DFT results

1. LaHf2Ni in P4/mmm: BEEF-vdW mean atomic volume 21.8 A^3/atom
2. SrAl2Bi2 in P6_3/mmc: r²SCAN mean atomic volume 32.2 A^3/atom
3. ZrCoNiSi2 in I-4m2, +2% uniaxial strain parallel to [001]: AM05 mean atomic volume 13.3 A^3/atom
4. SrO4Cl2 in Ccce: HSE06+D3 mean atomic volume 16.5 A^3/atom; vs experimental value: volume 16.28 Å³/atom (293 K, diffraction)
5. SrH4O2BrCl in Cm: HSE mean atomic volume 19.7 A^3/atom
6. Hf2Mn3Ir in R-3m: HSE (remark: not the ground state) mean atomic volume 16.9 A^3/atom
7. NbAs2 in C2/m: GGA-PBEsol mean atomic volume 17.7 A^3/atom; vs experimental value: volume 18.01 Å³/atom (295 K, diffraction)
8. Zn3Cd2In2S8 in F222: GGA-PBEsol mean atomic volume 22.5 A^3/atom
9. Ni2Pd7 in Fmmm: EAM (force field) mean atomic volume 14.1 A^3/atom
10. Ta3NbCr2 in P4/mmm: HISS mean atomic volume 15.8 A^3/atom
11. BiSbS2O2 in Cmcm: r²SCAN mean atomic volume 18.3 A^3/atom
12. Cu5In in C2/m: HSE mean atomic volume 13.6 A^3/atom
13. Au2Ge2BiSb in Pm, -0.5% uniaxial strain parallel to [001]: r²SCAN mean atomic volume 22.7 A^3/atom
14. SrTiF5 in C2/c, under 6 GPa pressure: HSE mean atomic volume 13.7 A^3/atom
15. HfTaN2 in I4_1/amd: r²SCAN mean atomic volume 11.1 A^3/atom
16. 9R-BaRuO3, -1.6% uniaxial strain parallel to [0001]: SOGGA11 mean atomic volume 14.2 A^3/atom; vs experimental value: unstrained BaRuO3 (R-3m): volume 13.78 Å³/atom (diffraction)